[SCAN] TlGaPAs(112̄0) surface (R3m), 6.2 Å film (remark: doubtful: it includes the strain energy of another functional's geometry): surface formation energy = 0.60 J/m²
[MACE-MPA-0+D3(BJ) (machine-learned potential)] CaHfO2Te (I4mm), (100) surface, 3.8 Å film: surface formation energy = 0.89 J/m²
[PET-OMat-S (machine-learned potential)] oP10-iron tetraboride(010) surface, 7.9 Å film: surface formation energy = 3.80 J/m²
[HSE] Na2CuInP2 (P-4m2): calculated band gap = 0.79 eV
[r²SCAN+rVV10] NbWMo₂S₈ (Pmm2), neutral W-on-Mo antisite defect (W(Mo)) (site 2 of 2), 24-atom cell: D(E) averaged from about 0.4 eV below to about 0.4 eV above EF = 0.220 states/eV per atom
[HSE03] In3GaSe2S2 (P3m1): calculated largest Eg near the Fermi energy = 1.306 eV, calculated energy gap between occupied and unoccupied states = 1.306 eV
[PBE+D3(BJ)] ordered W₀.₅Mo₀.₅Se₂ (P6̄m2), neutral Se-site vacancy (V(Se)) (next to 3 Mo), under -1.2% of biaxial strain in the (0001) plane, 24-atom cell: mean outward displacement of first-shell atoms from the defect site = -0.048 Å, largest atomic shift in the host crystal = 0.060 Å
[MACE-MPA-0 (machine-learned potential)] anti-NiAs-type rhodium monoboride(101̄0) surface, 8.7 Å film: surface formation energy = 2.63 J/m²
[GGA-PBE] Pb₂SnO₃ (P2₁/m), neutral Li interstitial (Liᵢ), 24-atom cell, from the pure elements (remark: doubtful: it includes the strain energy of another functional's geometry): energy of formation = 0.20 eV
[WC] ordered CuIn₀.₅Al₀.₅O₂(010) surface (C2/m), 7.7 Å film: ionization energy = 4.79 eV
[r²SCAN] CoNiB (Ima2): D(E) averaged from about 0.4 eV below to about 0.4 eV above EF = 0.718 states/eV per atom, spin polarization near the Fermi level = -53.11 %, largest atomic spin magnetic moment = 1.265 Bohr magnetons
[PET-OMAD-S (machine-learned potential)] ordered Sn₀.₅Ge₀.₅Te(112̄0) surface (C2/m), 4.3 Å film: surface formation energy = 0.26 J/m²
[GGA-PBE] ordered Ga₀.₅Al₀.₅P (P4̄m2), neutral P-site vacancy (V(P)), 32-atom cell: mean outward displacement of first-shell atoms from the defect site = -0.181 Å, largest atomic shift in the host crystal = 0.245 Å
[PET-OMAD-S+D3(BJ) (machine-learned potential)] HfSeTe (P2/m), 2D sheet, 1 layer: formation energy per atom = -0.87 eV/atom
[GGA-PBEsol] TiNbInC (P-6m2), Ag substituting for In (next to 6 In and 6 Nb), 1 in 8: D(E) averaged from about 0.4 eV below to about 0.4 eV above EF = 0.428 states/eV per atom
[GGA-PBE] tantalum pentoxide (Cmmm), neutral Ta-site vacancy (V(Ta)), 28-atom cell (remark: doubtful: the moment doesn't fit the electron count, so bands are partly filled on this k-mesh): total spin magnetic moment of the cell = 1.454 Bohr magnetons, largest atomic spin magnetic moment = 0.839 Bohr magnetons
[GGA-PBEsol] GaBN₂(112̄0) surface (R3m), 4.3 Å film: electron affinity (EA) = 4.33 eV
[LDA] Ru₂B₃ (P6₃/mmc), neutral Ru-site vacancy (V(Ru)), 40-atom cell, B-rich: energy of formation = 3.14 eV
[LDA] Co₃Al₈ (C2/m): D(E) averaged from about 0.4 eV below to about 0.4 eV above EF = 0.421 states/eV per atom
[GGA-PBE] Zn₃SSe₂ (P3m1): unit-cell parameter a = 3.988 Å, cell length c = 9.775 Å
[GGA-PBEsol] orthorhombic nickel germanide (Pnma): formation energy per atom = -0.37 eV/atom
[r²SCAN] Cd₅ZnS₅Se (P2), S-site As (As(S)) (site 2 of 3), 1 in 10 (remark: doubtful: it includes the strain energy of another functional's geometry): substitution energy = 2.27 eV
[LDA] PbWS4 (I41/a), (001) surface, 15.5 Å film: ionization energy = 6.06 eV
[GGA-PBE] Cs5ClBr4 (I4/m), (100) surface, 16.9 Å film: ionization energy = 5.16 eV
[GGA-PBE] ordered Sn₀.₅Si₀.₅O₂ (Cmmm): unit-cell parameter a = 6.326 Å, lattice parameter b = 6.503 Å, cell length c = 2.976 Å
[GGA-PBEsol] Rb₂PtC₂ (P3̄m1): V/N = 25.7 A^3/atom [expt.: volume 26.08 Å³/atom (diffraction)]
[optB88-vdW] ordered GeS₀.₂₅Se₀.₂₅Te₀.₅ (Pm), Se-site As (As(Se)), 1 in 4 (remark: doubtful: it includes the strain energy of another functional's geometry): substitution energy = 0.94 eV
[MS2] BaCuTeF(100) surface (P4/nmm), 6.5 Å film: ionization energy = 2.89 eV
[r²SCAN] Ti3Co3Ge2Si (P3): unit-cell parameter a = 6.056 Å, cell length c = 3.750 Å
[PBE+D3(BJ)] vanadium diselenide (P3̄m1), 2D sheet, 1 layer: nearest-neighbor distance averaged over all atoms = 2.480 Å, geometric thickness (center to center of the outermost atoms) = 3.184 Å, unit-cell parameter a = 3.294 Å
[r²SCAN] rock salt rubidium bromide, Br-site S (S(Br)), 6.25% S: total spin magnetic moment of the cell = 0.997 Bohr magnetons, largest atomic spin magnetic moment = 0.522 Bohr magnetons
[r²SCAN] ordered Hg₀.₅Zn₀.₅Te (R3m), Zn-site Sb (Sb(Zn)), 1 in 7: unit-cell parameter a = 4.562 Å, cell length c = 22.03 Å, average nearest-neighbor distance at the 4-coordinate dopant site = 2.999 Å, lattice volume change on a per-atom basis = 3.727 %